Computed values

formula; symmetry; system; observed; functional; remark; result
Cd2SeSO8; Amm2; +1.6% biaxial strain in the (001) plane; -; GGA-PBE; -; volume per atom 14.8 Å3/atom
GaAl2Sb3; Imm2; -; -; r²SCAN; -; ΔEf -0.24 eV/atom
CeCo2SnGe; I4mm; -; -; GGA-PBE; -; "mass per unit volume 8.137 g/cm^3; mean nearest-neighbor separation 2.522 Å; lattice constant a 4.204 Å; c-axis lattice parameter 10.38 Å; ⟨d⟩ from the Ce site to its 12 NNs 3.215 Å"
BiLi2SbO6; R3; -; -; GGA-PBEsol; -; volume per atom 11.9 Å3/atom
Ga4Al2N3P3; P3m1; at 6 GPa; -; GGA-PBE; -; calculated band gap Eg 0.00 eV
MoReTe4; Cm; -; -; PBE+D3(BJ); -; ΔEf -0.05 eV/atom
ZrHfO4; P21; -0.8% biaxial strain in the (100) plane; -; GGA-PBE; -; volume per atom 11.7 Å3/atom
Ag3Ca3AsP2; P3; -; -; r²SCAN; -; ΔEf -0.88 eV/atom
GaBi2ScO6; R3; -; -; SevenNet-l3i5 (machine-learned potential); -; volume per atom 13.2 Å3/atom
CdBe3S2Te2; Cmm2; -; -; GGA-PBEsol; -; ΔEf -0.52 eV/atom
CsLiMoS4; F-43m; -; -; HSEsol; -; calculated band gap Eg 2.31 eV
Pt10HfCa; P6/mmm; -; -; GGA-PBEsol; -; average DOS within approximately ±0.4 eV of the Fermi level 0.750 states/eV per atom
TiNbSi2; Immm; -2.4% uniaxial strain along [010]; -; r²SCAN; -; "average DOS within approximately ±0.2 eV of the Fermi level 0.478 states/eV per atom; mean carrier speed at the Fermi energy 5.602 10⁵ m/s"
MgSiNSb; P3m1; -1% uniaxial strain along [0001]; -; revPBE; -; volume per atom 20.7 Å3/atom
B2 YZn; Pm-3m; -; volume 22.90 Å³/atom (diffraction); r²SCAN; -; volume per atom 22.7 Å3/atom
MnCr3Se4; P2/m; -; -; RPBE; -; calculated band gap Eg 0.00 eV
NbHf2TiC4; C2/m; +0.8% biaxial strain in the (100) plane; -; r²SCAN; -; "lattice constant a 10.58 Å; b 3.226 Å; c-axis lattice parameter 5.582 Å; mass per unit volume 9.666 g/cm^3; mean nearest-neighbor separation 2.250 Å; shortest Hf–X distance (X in the first shell) 2.282 Å"
TiWSSe3; P3m1; -1.5% biaxial strain in the (0001) plane; -; GFN1-xTB (tight binding); -; "average DOS within approximately ±0.2 eV of the Fermi level 0.278 states/eV per atom; energy relative to the unstrained structure 3.902 meV/atom; avg. in-plane stress (+ = tension) -2.482 GPa"
WMo3Se3Te5; Pm; -1.5% biaxial strain in the (001) plane; -; LDA; -; average DOS within approximately ±0.4 eV of the Fermi level 0.315 states/eV per atom
hexagonal close-packed Al; -; -; Al (Fm-3m): Poisson's ratio 0.33 (cast), longitudinal speed of sound 6374 m/s (isotropic, derived from tabulated elastic moduli), transverse speed of sound 3.08 km/s (293 K, isotropic solid); r²SCAN+rVV10; -; "elastic modulus C13 61.71 GPa; elastic modulus C33 143.4 GPa; elastic modulus C44 20.96 GPa; ν_VRH 0.347; longitudinal sound velocity vl (polycrystalline) 6.819 km s⁻¹; transverse acoustic velocity vT in polycrystalline form 3.301 km s⁻¹"
Nb4C3N; Pm-3m; -; -; GGA-PBE; -; bulk elastic modulus 304 GPa
Ruddlesden-Popper Sr2ZrO4; I4/mmm; +2.4% biaxial strain in the (001) plane; -; r²SCAN; doubtful; conduction-band effective mass 0.57 m_0
MnSrSO2; P4/mmm; -; -; GGA-PBE; -; net magnetization 0.00 μB/atom
ReTiS4; P-6m2; -; -; PBE+D3(BJ); -; volume per atom 17.6 Å3/atom